Simulation summary

[r2SCAN] cubic perovskite BaMoO3 [Pm-3m], at 2 GPa: lowest zone-centre optic mode frequency (negative when imaginary) = 148.2 cm⁻¹
[PBE] infinite-layer CaFeO₂ [P4/mmm]: magnetic moment per atom = 0.69 Bohr magnetons per atom
[GFN1-xTB (tight binding)] WSSe [P3m1]: theoretical electronic band gap = 0.78 eV; vs measured: WSSe (P3m1): optical gap 1.84 eV (film, 1 layer, photoluminescence band centre)
[LDA] TiWO5 [Pmn21]: density = 5.782 g cm⁻³, ⟨dNN⟩ = 1.814 Å, cell parameter a = 3.772 Å, b lattice parameter = 3.808 Å, unit cell dimension c = 12.46 Å, average Ti-site bond length (5 nearest neighbors) = 1.936 Å
[PBE] CoAuAg2 [Pmm2], no spin (remark: doubtful): mean density of states in a window of roughly ±0.4 eV centred on EF = 1.171 states/eV per atom
[optB88-vdW] HfTiN [Cmmm], biaxially strained by -3% in the (100) plane: mean density of states in a window of roughly ±0.2 eV centred on EF = 0.446 states/eV per atom, energy relative to the unstrained structure = 38.83 meV per atom, direction-averaged in-plane stress σip (positive for tension) = -15.99 GPa
[PET-OMAD-S+D3(BJ) (machine-learned potential)] Mg2SnSiN4 [I-4]: heat of formation = -0.94 eV atom⁻¹
[PBE] MoCrAl [I4mm]: mean density of states in a window of roughly ±0.2 eV centred on EF = 0.879 states/eV per atom, Fermi velocity averaged over the Fermi surface = 2.807 10⁵ m/s
[SevenNet-0 (machine-learned potential)] Ba₃O₂Te [I4/mmm]: heat of formation = -2.03 eV atom⁻¹
[WC] CrPdOSe [Pm], +0.8% [001] uniaxial strain: mean density of states in a window of roughly ±0.4 eV centred on EF = 0.595 states/eV per atom, largest local magnetic moment (spin contribution) = 2.409 Bohr magnetons
[GFN1-xTB (tight binding)] SnC₂Si₉ [P3], biaxially strained by +2% in the (0001) plane (remark: doubtful): electron band mass = 0.54 m₀
[PBEsol] In₄SbBi₃ [Amm2], +0.8% [010] uniaxial strain: mean density of states in a window of roughly ±0.2 eV centred on EF = 0.296 states/eV per atom, energy relative to the unstrained structure = 0.194 meV per atom, σ (uniaxial, tension positive) = 0.268 GPa